| Crystal | Space group | Method | Remark | Calculated band gap [eV] | observed |
|---|---|---|---|---|---|
| Bi25VO40 | C2 | HSE | - | 2.96 | - |
| Sm2PdO4 | Cmce | HSE | 4f levels left out | 1.68 | - |
| Rb5ScO4 | Pmmn | r²SCAN | - | 2.22 | - |
| La5CoAu2 | Pbam | r²SCAN | - | 0.00 | - |
| NaZn(CO3)(OH) | Pc | HSE | - | 5.62 | - |
| Ba6Ag5Sn | Immm | r²SCAN | - | 0.00 | - |
| Zr2PdGa3 | P63/mmc | r²SCAN | - | 0.00 | - |
| Cd2VO3(PO4) | Cm | r²SCAN | - | 3.24 | - |
| LiAlP2S6 | C2/c | HSE | - | 3.68 | - |
| C10H7N3O5Zn | Cc | HSE | - | 4.66 | - |
| elpasolite Cs2AgScBr6 | - | HSE | - | 4.13 | - |
| Fr2PbF6 | P-3m1 | HSE | - | 5.60 | - |
| CaCr2O(PO4)2 | Pnma | HSE | - | 3.81 | - |
| C18H8O2S2 | P21/c | HSE | - | 1.83 | - |
| K2CdMnCl6 | Fm-3m | HSE | - | 3.37 | - |
| Cs4Pa3PuS12 | Im-3m | HSE | HSE06 closes the semilocal gap, though in our runs on magnetic salts it nearly always widened so narrow a gap, so its electrons may have settled in another state | 0.00 | - |
| Li2MgPd4Si | R-3m | HSE | - | 0.00 | - |
| Zr3Ni4Sb2As2 | I-42m | HSE | - | 0.77 | - |
| BaSr(SO4)2 | P-3m1 | HSE | - | 6.78 | - |
| ZrPdZn | P-62m | r²SCAN | - | 0.00 | - |
| K3PmCl6 | P21/c | r2SCAN+rVV10 | 4f levels left out | 5.79 | - |
| CuScSe2 | P21/c | r²SCAN | - | 0.90 | - |
| La4AlSbN | Cmcm | r2SCAN+rVV10 | - | 0.00 | - |
| Pd9SnGe2 | P4/mmm | HSE | - | 0.00 | - |
| K2TbErTe4 | P2/m | HSE | 4f levels left out | 1.91 | - |
| ScW4O12 | C2/m | r2SCAN+U | - | 0.00 | - |
| K4Fe4(PO4)5 | Cc | HSE | - | 1.20 | - |
| YHgTc2O8 | P-3m1 | HSE | - | 0.00 | - |
| NaLiRuCl6 | P-31c | HSE | - | 1.74 | - |
| GaSBr | Pca21 | HSE | - | 3.87 | - |
| Cs2LiBiBr6 | Fm-3m | HSE | - | 3.68 | - |
| RhI3 | C2/m | HSE | - | 1.90 | optical gap = 1.2 eV (powder) |